Simulation summary

At the PW91 level, AgAl in P6_3/mmc shows a density of states within about 0.2 eV of the Fermi level of 0.343 states/eV per atom and a mean Fermi velocity of 8.660 10⁵ m/s.

According to PET-OMAD-S (machine-learned potential), CaRh2Si2 in I4/mmm has an elastic constant C44 of 70.69 GPa, a Poisson's ratio (Hill average) of 0.258, a longitudinal speed of sound in a polycrystal of 5.986 km/s, a transverse speed of sound in a polycrystal of 3.418 km/s and an elastic Debye temperature of 446.0 K.

According to GGA-PBEsol, TiWN in P4/nmm has a bulk modulus of 257 GPa.

At the GGA-PBE level, ZrTaC2 in P4/mmm shows a volume of 12.0 Å³ per atom.

At the GGA-PBE level, TaVAl6 in Cmmm shows a volume of 15.5 Å³ per atom.

At the GW (G0W0@PBE) level, t-ZrO2 (+3% biaxial strain parallel to (001)) shows a calculated band gap of 4.86 eV. Experiment gives unstrained ZrO2 (tetragonal, P42/nmc) a band gap of 5.8 eV.

At the GGA-PBE level, LiMg in P-6m2 (on the lattice of LiPt) shows a lowest optical phonon at the zone centre (negative if imaginary) of 213.2 cm⁻¹.

According to r²SCAN, CuWAl6 in P4/mmm has a bulk modulus of 124 GPa.

According to GGA-PBEsol, BaS3 in P-421m (-3% biaxial strain in the (110) plane) has a shear modulus (Hill average) of 30.33 GPa, a Young's modulus (Hill average) of 75.99 GPa, an energy relative to the unstrained cell of 14.18 meV/atom, a mean in-plane stress, positive in tension of -3.317 GPa and a Poisson's ratio (Hill average) of 0.253.

At the rSCAN level, MgAg2Cd in Fm-3m shows a volume of 18.3 Å³ per atom. In experiments on it, the volume is 18.29 Å³/atom (diffraction).

According to r²SCAN, TiMo3Al2C2 in P3m1 has a calculated band gap of 0.00 eV.

According to GFN1-xTB (tight binding), B1 PbTe (biaxially strained by +2.25% in the (001) plane, cell otherwise fixed) has an energy relative to the unstrained cell of 27.43 meV/atom and a mean in-plane stress, positive in tension of 6.099 GPa.

According to GGA-PBEsol, TlYSe2 in R-3m has a bulk modulus of 45 GPa.

At the GGA-PBE level, La2O2Te in I4/mmm (biaxially strained by +4.5% in the (001) plane, cell otherwise fixed) (remark: doubtful) shows an electron effective mass of 1.46 electron masses.

According to r²SCAN, Au in Fm-3m (+3% biaxial strain parallel to (110)) has a volume of 18.0 Å³ per atom. As measured, unstrained Au (Fm-3m) has a volume of 16.88 Å³/atom (293 K, diffraction).

According to r²SCAN, δ-TiH2 in Fm-3m (biaxially strained by +2% in the (001) plane, cell otherwise fixed) has a density of states within about 0.2 eV of the Fermi level of 0.554 states/eV per atom, a mean Fermi velocity of 1.984 10⁵ m/s, a Drude plasma energy (mean over directions) of 2.832 eV, a Drude plasma energy (in the basal plane) of 2.887 eV, a Drude plasma energy (along c) of 2.720 eV and a resistivity times mean free path, ρλ (mean over directions) of 12.57 10⁻¹⁶ Ω m².

At the SevenNet-0 (machine-learned potential) level, CoNiAl2 in P4/mmm shows a volume of 11.8 Å³ per atom.

According to LDA, zinc-blende SiGe (external pressure of 0.5 GPa) has an electron effective mass of 0.26 electron masses.

According to GGA-PBEsol, B1 NbC (+0.8% biaxial strain parallel to (001)) has a density of states within about 0.2 eV of the Fermi level of 0.367 states/eV per atom, a mean Fermi velocity of 8.085 10⁵ m/s, a Drude plasma energy (mean over directions) of 7.495 eV, a Drude plasma energy (in the basal plane) of 7.495 eV, a Drude plasma energy (along c) of 7.495 eV and a resistivity times mean free path, ρλ (mean over directions) of 7.176 10⁻¹⁶ Ω m².

At the GGA-PBE level, AlSb in F-43m (+3.6% shear strain between [001] and [110]) shows an electron effective mass of 0.16 electron masses. In the lab, unstrained AlSb (F-43m) shows an electron mass of 0.3 m_e (optical).

At the PET-OMAD-S (machine-learned potential) level, rhombohedral LaAlO3 (external pressure of 4.5 GPa) shows a volume of 10.7 Å³ per atom. Measurements on LaAlO3 (R-3c) at ambient pressure find a volume of 10.85 Å³/atom (diffraction).

At the PET-OMat-S (machine-learned potential) level, LiBGeO4 in I-4 (biaxially strained by +1.6% in the (001) plane, cell otherwise fixed) shows an energy relative to the unstrained cell of 3.090 meV/atom and a mean in-plane stress, positive in tension of 2.905 GPa.

At the LDA level, KI in Fm-3m shows a shear modulus (Hill average) of 7.30 GPa, a Young's modulus (Hill average) of 19.00 GPa, an elastic constant C11 of 40.32 GPa, an elastic constant C12 of 3.85 GPa and an elastic constant C44 of 3.51 GPa. As measured, it has a shear modulus of 5.9 GPa (298 K, Hill average of single-crystal elastic constants, ultrasonic), a Young's modulus of 14 GPa, a C11 of 27.4 GPa (single crystal), a C12 of 4.5 GPa (295 K) and a C44 of 3.64 GPa (cubic, single crystal, 300 K).

At the r²SCAN level, WC-type TaN (under uniaxial strain of +2.25% in the [1-100] direction) shows a density of states within about 0.2 eV of the Fermi level of 0.022 states/eV per atom, an energy relative to the unstrained cell of 9.841 meV/atom and a uniaxial stress, positive in tension of 12.97 GPa.